Simulation summary

HSE06 predicts that PbZnO2 (#62) (at 8 GPa) (remark: without LO-TO splitting) has a top zone-centre optical mode of 587 cm-1.
HSEsol gives GaAl2N3 (Immm) (+1.5% biaxial strain in the (010) plane) a computed lowest direct bandgap of 3.885 eV. Experiment gives GaAl2N3 (alloy, P63mc) a band gap of 4.87 eV (film, optical transmittance and reflectance).
HISS predicts that In3GaN3Sb (#160) has a cell volume per atom of 17.8 A^3/atom.
PBEsol gives K3TaS4 (#217) a computed lowest direct bandgap of 2.463 eV.
HSE06 gives Ba3Si5 (P-62m) a bulk modulus B0 of 43 GPa.
HSE06 predicts that CdHg4S3Te2 (#160) has a cell volume per atom of 29.5 A^3/atom.
PBEsol predicts that Nb5Sn (#65) (remark: without LO-TO splitting) has a top zone-centre optical mode of 251 cm-1.
PBEsol gives ZrWSi (Fmmm) a cell volume per atom of 16.0 A^3/atom.
MACE-MPA-0 (machine-learned potential) gives HfTaTi3Ir (R3m) a highest Γ-point phonon frequency of the simulation cell of 218.7 cm-1 and a mixing enthalpy with respect to R-3m Ta2Ti3Ir and R-3m Hf2Ti3Ir of -5.709 meV atom⁻¹.
HSE06 gives Fr2AsCl5 (#107) (+0.75% biaxial strain in the (001) plane) a computed band gap Eg of 4.24 eV.
LDA gives PbSi3CGe3 (Pmm2) a cell volume per atom of 19.8 A^3/atom.
HSE06 predicts that WPtAg (#129) (+1.2% biaxial strain in the (001) plane) has a computed band gap Eg of 0.00 eV.
LDA+U predicts that Ba4CuPdO6 (#12) has a DOS within ~0.4 eV of EF of 0.372 states/eV per atom.
HSE06 predicts that RbLiSnCl6 (#149) (-1.6% biaxial strain in the (0001) plane) has a computed lowest direct bandgap of 4.526 eV, an energy relative to the unstrained structure of 1.432 meV atom⁻¹ and an average of the two in-plane principal stresses (tension taken as positive) of -0.475 GPa.
LDA gives Y2TeS (#160) a DOS within ~0.2 eV of EF of 0.178 states/eV per atom and a mean magnitude of the group velocity on the Fermi surface of 3.309 10⁵ m/s.
r2SCAN+rVV10 gives palmierite-type Ba3Nb2O8 a cell volume per atom of 17.1 A^3/atom. In experiments on it, the volume is 17.29 Å³/atom (diffraction).
rVV10 gives HfSnSe4 (C2/m) a cell volume per atom of 26.6 A^3/atom.
DD-r2SCANH predicts that 3R-LaCuO2 (+2.4% biaxial strain in the (0001) plane, other dimensions held) has a computed band gap Eg of 4.55 eV.
PBEsol gives RuCuZnSn (#216) (remark: doubtful: differences from other cells or methods may come from unequal k-meshes, smearings or other settings) an elastic stiffness coefficient c11 of 157.9 GPa, an elastic stiffness coefficient c12 of 160.7 GPa and an elastic stiffness coefficient c44 of 66.67 GPa.
rMGGAC gives MgCdHgS3 (Imm2) an electron effective mass m* of 0.22 m0.
mBEEF gives HfTiB4 (P6/mmm) a heat of formation of -1.03 eV/atom.
HSE06 gives K2OsO2Br3Cl (#42) a highest Γ-point phonon frequency of the simulation cell of 1005 cm-1.
PBEsol gives NbIn2 (#123) (remark: without LO-TO splitting) a top zone-centre optical mode of 196 cm-1.
MS1 gives La3CSn (#221) a DOS within ~0.2 eV of EF of 0.474 states/eV per atom.